At the PBEsol level, In3P2Sb [I-4m2] shows a B0 of 57 GPa.
At the PBEsol level, tetragonal barium copper sulfide BaCu₂S₂ [I4/mmm] shows a lowest zone-center optical phonon frequency (negative if imaginary) of 76.68 cm^-1, a lattice thermal conductivity at 300 K, averaged over x, y and z of 1.845 W m⁻¹ K⁻¹, a lattice contribution to the thermal conductivity normal to the c axis at 300 K of 1.984 W m⁻¹ K⁻¹, a c-axis κ_lat at 300 K of 1.569 W m⁻¹ K⁻¹ and an isotropic average of the lattice thermal conductivity tensor at 300 K in the absence of isotopic disorder of 1.852 W m⁻¹ K⁻¹. When it is measured, the thermal conductivity is 0.6 W/(m K) (polycrystal, 295 K, total thermal conductivity).
At the r2SCAN level, ZrTi2C3 [P-3m1] shows an atomic volume of 11 Å^3/atom.
At the GFN1-xTB (tight binding) level, zinc blende GaP [F4̄3m] (external pressure of 0.5 GPa) shows an atomic volume of 22 Å^3/atom. Experimentally, GaP (F-43m) at ambient pressure has a volume of 20.24 Å³/atom (diffraction).
At the PET-OMAD-S (machine-learned potential) level, AlH3 [R-3c] (at 6 GPa) shows a second-order elastic constant C44 of 60.58 GPa, a Poisson's ratio νH in the Hill approximation of 0.189, a polycrystalline P-wave velocity of 8.514 km/s, a transverse sound velocity vt of the polycrystalline aggregate of 5.271 km/s and a Debye characteristic temperature from elastic data of 901.5 K.
At the PBEsol level, tetragonal BGa₂AlN₄ [P4̄2m] shows a ρ of 5.057 g/cm3, a ⟨dNN⟩ of 1.741 Å, a unit cell dimension a of 4.252 Å, a unit-cell parameter c of 4.236 Å and an average nearest-neighbor distance at the 4-coordinate B site of 1.637 Å.
At the PBE level, BaSb2O6 [P-31m] shows a calculated band gap Eg of 2.8 eV.
According to PBEsol, orthorhombic B₃NP₂ [Imm2] has a polycrystalline P-wave velocity of 12.09 km/s, a transverse sound velocity vt of the polycrystalline aggregate of 7.765 km/s and a Debye characteristic temperature from elastic data of 1198 K.
At the PBEsol level, VWSi4 [Cmmm] (remark: without LO-TO splitting) shows a highest Γ-point phonon frequency of 434 cm^-1.
According to PBEsol, trigonal Al₂Ga₂P₃As [P3m1] has an E_form of -0.4 eV atom⁻¹.
At the r2SCAN level, tetragonal iridium oxide IrO₂ [P4₂/mnm] shows a near-Fermi-level density of states (DOS, window half-width ≈ 0.2 eV) of 0.478 states/eV per atom.
According to PET-OMat-S (machine-learned potential), fcc Ca [Fm3̄m] (sheared by +3% between the [001] and [110] axes) has a ΔE vs. the undeformed cell of 1.645 meV/atom and a tangential stress of 0.417 GPa.
According to HSE06, rhombohedral ScRh intermetallic [R3̄m] has a calculated band gap Eg of 0.0 eV. Measurements on ScRh (CsCl type, Pm-3m) find a band gap of 0 eV (a metal, no gap).
At the PBEsol+SOC level, tetragonal GeS2 [I-42d] shows an electron effective mass m* of 0.77 m0.
According to r2SCAN, hcp Zn has an atomic volume of 14 Å^3/atom. In experiments on it, the volume is 15.21 Å³/atom (diffraction).
At the GW (G0W0 from LDA) level, rock-salt KBr [Fm-3m] shows a calculated direct band gap of 7.030 eV. In experiments on it, the band gap is 7.4 eV (rock salt, mostly low-temperature values).
At the PBE level, D022 Al₃Ta (external pressure of 3 GPa) shows an atomic volume of 16 Å^3/atom. As measured, Al3Ta (I4/mmm) at ambient pressure has a volume of 15.75 Å³/atom (293 K, diffraction).
According to revPBE, tetragonal titanium molybdenum carbide TiMoC [I4₁md] has a near-Fermi-level density of states (DOS, window half-width ≈ 0.2 eV) of 0.681 states/eV per atom.
At the PBEsol level, cubic BaF₂ [Fm3̄m] (external pressure of 10 GPa) (remark: doubtful) shows a hole conductivity effective mass (directional harmonic mean) of 2.968 m0.
At the PBEsol level, tetragonal Ta₃Ru₂Ga intermetallic [P4/mmm] shows a second-order elastic constant C33 of 271.9 GPa, a second-order elastic constant C44 of 70.56 GPa, an unscreened plasma energy averaged over polarisation directions of 4.213 eV, an intraband plasma frequency ωp (E ∥ ab) of 4.759 eV, a bare c-axis plasma frequency ωp,c of 2.818 eV and a direction-averaged ρλ of 12.06 10⁻¹⁶ Ω m².
According to r2SCAN, GaAl2N3 [I-4m2] (remark: doubtful) has a hole conductivity effective mass (directional harmonic mean) of 0.598 m0.
According to r2SCAN, trigonal Cu₂Al₃ intermetallic [P3̄m1] ((0001)-plane biaxial strain: -2%) has an atomic volume of 14 Å^3/atom.
At the PBEsol level, tetragonal AgAuSn intermetallic [I4/mmm] shows a B0 of 100 GPa.
At the HSE06@PBE level, rock salt MgSe [Fm3̄m] shows a calculated band gap Eg of 2.7 eV. When MgSe (zinc blende, F-43m) is measured, the band gap is 4.05 eV (300 K).